DFT-HSE06 run on BaSr7Ti4Tc4O24 (space group P4/mmm) finished: calculated band gap = 2.5 eV
DFT-HSE06 run on Sr2Mn2P2NH (space group Cmcm) finished: calculated band gap = 1.7 eV
GW (G0W0 from r2SCAN) run on MgAl2SiN4 (space group Pmn21, No. 31) finished: calculated band gap = 6.4 eV
DFT-r2SCAN run on Ta4V12Cr3MnB16 (space group I4/m, No. 87) finished: calculated band gap = 0.0 eV
DFT-HSE06 run on PbMgCd4O2(OH)6F4 (space group Pm, No. 6) finished: calculated band gap = 2.1 eV
DFT-HSE06 run on BaSO4 (space group I-4) finished: calculated band gap = 7.4 eV
r2SCAN+U run on copper aluminate (space group I-42d, No. 122) finished: calculated band gap = 2.2 eV
DFT-HSE06 run on Ba2V3(PF6)F18 (space group R3m) finished: calculated band gap = 4.8 eV
r2SCAN+rVV10 run on LuMgTiH7 (space group P-1, No. 2) finished: calculated band gap = 0.0 eV
DFT-r2SCAN run on MgZr(BO3)2 (space group P312, No. 149) finished: calculated band gap = 5.0 eV
DFT-HSE06 run on lead chromate (space group Pnma, No. 62) finished: calculated band gap = 3.0 eV; vs measured: PbCrO4 (monazite, monoclinic P21/n, P21/c): band gap = 2.3 eV (optical absorption)
r2SCAN+rVV10 run on Mn2Sc2Se5 (space group C2/m, No. 12) finished: calculated band gap = 0.8 eV
r2SCAN+rVV10 run on Sn9S19 (space group R3m, No. 160), spin-restricted finished: calculated band gap = 1.0 eV
r2SCAN+rVV10 run on CuMnOSe (space group P63mc, No. 186) finished: calculated band gap = 0.0 eV
DFT-r2SCAN run on Fe2Ga (space group P63/mmc, No. 194) finished: calculated band gap = 0.0 eV
DFT-r2SCAN run on BeReN3 (space group C2/m, No. 12) finished: calculated band gap = 1.0 eV
DFT-r2SCAN run on YAu3O6 (space group C2/m, No. 12) finished: calculated band gap = 1.4 eV
DFT-HSE06 run on K3Ni3GeTa3O17 (space group P3m1, No. 156) finished: calculated band gap = 2.1 eV
DFT-r2SCAN run on Sc2MoO6 (space group Pbcn) finished: calculated band gap = 2.8 eV
DFT-HSE06 run on C13Sb2H2Br6 (space group P-1, No. 2) finished: calculated band gap = 0.7 eV
r2SCAN+rVV10 run on Cu2Hg2SiSe5 (space group C2) finished: calculated band gap = 0.0 eV
r2SCAN+rVV10 run on B2TeS2 (space group Cmcm, No. 63) finished: calculated band gap = 2.1 eV
r2SCANh run on Ba2InPaO6 (space group I4/m) finished: calculated band gap = 4.7 eV
DFT-r2SCAN run on Cu2ZnO2 (space group P-3m1, No. 164) finished: calculated band gap = 0.0 eV